DFT results

compound & space group & functional & remark & largest atomic moment [μB] & magnetisation [T] & lead of parallel spins over the best other order [meV per magnetic atom] & measured \\
\hline
Fe3O2(BO3) & P2/m & r2SCAN+U & the magnetic order is undecided & 4.01 & 0.00 & -51 & Fe3O2(BO3) (low-temperature charge-ordered ludwigite, doubled c, Pnma): ordered moment = 3.9 μB (for Fe, 10 K, neutron powder diffraction) \\
ZnFe2Mo2O10 & P3m1 & r2SCAN+U & - & 3.77 & 0.00 & -250 & - \\